Crystal	Symmetry	System	Theory	Remark	Result	experiment
bismuth nickel manganese oxide	P2$_{1}$/c, monoclinic	(10-1) surface, a half-occupied layer of O termination above a half-occupied layer of O, O, Bi$_{2}$NiMn, O, 2 O, 2 O and O, from the bulk band edges	r2SCAN+U	-	ionization potential 5.28 eV	-
La$_{3}$CuGeS$_{7}$	P6$_{3}$, hexagonal	La vacancy (VLa)	HSE06	-	transition level above valence band (+2/+1) 0.21 eV; transition level below conduction band (+2/+1) 2.50 eV; transition level above valence band (+1/-2) 0.83 eV; transition level below conduction band (+1/-2) 1.87 eV; transition level above valence band (-2/-3) 1.23 eV; transition level below conduction band (-2/-3) 1.48 eV	-
CuHg$_{2}$InS$_{4}$	Pmn2$_{1}$, orthorhombic	N incorporated on the S sublattice (NS), Wyckoff site 2a, (x, y, z) = (0, 0.16, 0.65), atomic chemical potentials minimizing the defect formation energy	r2SCAN with HSE06 band edges	-	formation energy with Fermi level in mid gap 3.69 eV	-
luberoite (Pt$_{5}$Se$_{4}$)	-	neutral Pt vacancy (VPt), Wyckoff position 4e at (0.22, 0.16, 0.67), Pt-rich limit	r²SCAN	-	formation energy 1.67 eV	-
CdPtGeO$_{5}$	C2/c, monoclinic	Co incorporated on the Pt sublattice (CoPt), in equilibrium with the host's decomposition products	r2SCAN with HSE06 band edges	-	formation energy with Fermi level at valence band top (charge 0) -0.05 eV; formation energy with Fermi level at valence band top (charge -1) 1.01 eV; formation energy with Fermi level at valence band top (charge -2) 2.99 eV	-
bonshtedtite (sodium iron carbonophosphate)	-	(100) surface, O termination above O and NaFeO$_{2}$	r2SCAN+U	-	surface energy 0.49 J/m2	-
Ba$_{3}$Sr$_{2}$Mg$_{2}$Au$_{4}$	P-3m1, trigonal	-	r2SCAN+rVV10	-	layer strain when freed -0.5 %; layer spacing in the crystal 19.69 Å; shortest contact between layers 4.27 Å	-
CdZnTe$_{2}$	Cm, monoclinic	Dy incorporated on the Cd sublattice (DyCd), 2a position with (x, y, z) = (0.24, 0, 0.91)	HSE06	4f levels left out	transition level above valence band (+1/0) 1.82 eV; transition level below conduction band (+1/0) 0.02 eV	-
SrSn$_{3}$	R-3m, rhombohedral	(10-11) surface, Sr termination above Sn	r²SCAN	-	work function 3.21 eV	-
clinoenstatite (MgSiO3)	P21/c	interstitial O, in the growth that favours it most	r2SCAN with HSE06 band edges	further charges may be stable	formation energy with Fermi level in mid gap 2.63 eV	-
gold(III) oxide	Fdd2, orthorhombic	-	r²SCAN	-	volume 13.2 Å³/atom	volume = 12.95 Å³/atom (diffraction)
FeMo$_{3}$S$_{4}$	P-1, triclinic	(001) surface, Fe termination above S	r²SCAN	-	surface energy 0.44 J/m2	-
MoSe$_{1.25}$S$_{0.75}$	P6$_{3}$/mmc, hexagonal	random substitutional alloy	HSE06	-	gaps to the conduction edge at other points (K) 1.53 eV	-
bixbyite indium oxide	-	vacancy-Si pair (VIn–SiIn)	PBE0	-	binding energy (positive if they attract) (Si_In(+1) + v_In(-3) → Si_In–v_In(-2)) 1.73 eV	-
monoclinic hafnium oxide	-	Li-Sc pair (Li$_\text{i}$–Sc$_\text{Hf}$)	HSE06	-	transition level above valence band (+1/0) 0.32 eV; transition level below conduction band (+1/0) 5.37 eV	-
triclinic C21H13CdNO4	P-1	(100) surface plane, terminated by H (out of C2H) over 2 C (out of C2H) and C2OH	r2SCAN+rVV10	-	filled surface states above valence top 0.14 eV; empty surface states below conduction bottom 0.78 eV; tensile surface stress averaged over directions 0.2 N/m	-
yttrium orthosilicate	P2$_{1}$/c, monoclinic	F incorporated on the O sublattice (FO), Wyck. 4e, frac. coords 0.11 0.12 0.94, defect's lowest-energy growth limit	r2SCAN with HSE06 band edges	further charges may be stable	formation energy with Fermi level in mid gap -0.43 eV	-
rock-salt magnesium oxide	-	V$_\text{Mg}$-mediated In$_\text{Mg}$ diffusion, q = -1	CCSD(T) embedded in RPA+	this method missed its lab check	migration barrier (in all three dimensions) 2.38 eV	-
monoclinic gallium oxide	-	Sn-Cl pair (SnGa–ClO)	r²SCAN	-	binding energy (positive if they attract) (Cl_O(+1) + Sn_Ga(+1) → Cl_O–Sn_Ga(+2)) -0.86 eV	-
Ti3VN4	Pm-3m	neutral V vacancy, V-rich	r²SCAN	-	unrelaxed formation energy 2.61 eV; change of net moment 2.2 μB	-
cubic antiperovskite Na$_{3}$OCl	-	(210) surface, Na$_{2}$O termination above NaCl, from the bulk band edges	r²SCAN	-	ionization potential 4.11 eV	-
Pb4Zr3TiO12	P1	Tl on Pb's site, site 1a at 0.24 0.5 0.74	DD-RSH-CAM	-	transition level above valence band (+1/-1) 1.05 eV; transition level below conduction band (+1/-1) 3.40 eV	-
strontium trisulfide	P-42$_{1}$m, tetragonal	H interstitial (H$_\text{i}$)	r2SCAN with HSE06 band edges	-	unpaired electrons (charge +1) 0.00; unpaired electrons (charge 0) 1; unpaired electrons (charge -1) 0.00	-
rhombohedral samarium oxyfluoride	-	N incorporated on the O sublattice (NO)	r2SCAN with HSE06 band edges	further charges may be stable; 4f levels left out	transition level above valence band (+3/+2) 1.32 eV; transition level below conduction band (+3/+2) 4.92 eV; transition level above valence band (+2/0) 1.90 eV; transition level below conduction band (+2/0) 4.34 eV; transition level above valence band (0/-1) 2.32 eV; transition level below conduction band (0/-1) 3.92 eV	-